First-principles data

Crystal & Space group & Case & Theory & Remark & Result & experimental value \\
\hline
c-TiS$_{2}$ & - & (110) biaxial strain, ε = +2% & r2SCAN & - & strain energy 4.957 meV per atom; average in-plane normal stress (+ tensile, − compressive) 2.235 GPa & - \\
ordered Ti$_{1.5}$Hf$_{1.5}$C$_{2}$ & P3m1, trigonal & - & HSE06 & - & mean atomic volume 13.8 Å³ per atom & - \\
C6H14O5 & C2 & at 1.5 GPa & HSE06+D3(BJ) & - & lowest zone-center optical phonon frequency (negative if imaginary) 79.92 cm⁻¹ & - \\
ZnBe$_{4}$SeTe$_{4}$ & Imm2, orthorhombic & - & PET-OMat-S (machine-learned potential) & - & lowest zone-center optical phonon frequency (negative if imaginary) 53.06 cm⁻¹ & - \\
stibnite Sb$_{2}$S$_{3}$ & Pnma, orthorhombic & - & PBEsol+D3(BJ) & doubtful: it includes the strain energy of another functional's geometry & formation enthalpy -0.42 eV atom⁻¹ & formation enthalpy = -151.4 kJ/mol, or -0.3138 eV/atom (stibnite, 298.15 K) \\
Ca$_{2}$ZnO$_{3}$ & P$\bar{3}$m1, trigonal & - & LDA & - & formation enthalpy -2.89 eV atom⁻¹ & - \\
Ni$_{5}$SnS$_{2}$ & I4/mmm, tetragonal & - & N12 & doubtful: it includes the strain energy of another functional's geometry & formation enthalpy -0.40 eV atom⁻¹ & - \\
Li$_{6}$PO$_{5}$I & F$\bar{4}$3m, cubic & - & BEEF-vdW & doubtful & direction-averaged hole mass m$_{h}$ (harmonic mean) 4.042 m_0 & - \\
BaNa2HfSe4 & I-42m & - & r2SCAN & - & direction-averaged hole mass m$_{h}$ (harmonic mean) 0.989 m_0 & - \\
Y$_{2}$Cr$_{2}$C$_{3}$ & C2/m, monoclinic & - & HSE06 & - & average DOS within approximately ±0.2 eV of the Fermi level 0.372 states/eV per atom & - \\
rock-salt YN & - & - & DD-RSH-CAM & - & computed E$_{g}$^dir 1.549 eV & smallest direct gap = 1.45 eV (powder, optical absorption edge) \\
IrGa$_{2}$ & Fm$\bar{3}$m, cubic & - & HSE06 & - & computed electronic band gap 0.00 eV & - \\
Rh$_{2}$CoAs & I4/mmm, tetragonal & - & PBEsol & - & density 10.91 g/cm^3; mean distance to the closest neighbouring atom 2.598 angstrom; a-axis length 3.850 angstrom; unit-cell edge length c 6.976 angstrom; avg. NN distance at the As site (12 neighbors) 2.639 angstrom & - \\
Tl2PBi & I-42d & +4.5% shear strain between [001] and [110] & r2SCAN & - & mean distance to the closest neighbouring atom 2.721 angstrom; shortest Tl–X distance (X in the first shell) 2.643 angstrom; maximum distance from Tl to its first-shell neighbors 2.999 angstrom & - \\
orthorhombic HgInLaS3 & Cmcm & - & r²SCANh & - & computed electronic band gap 1.24 eV & - \\
Y$_{2}$Ga$_{2}$Ge$_{2}$N & I4/mmm, tetragonal & - & LDA & - & average DOS within approximately ±0.2 eV of the Fermi level 0.396 states/eV per atom & - \\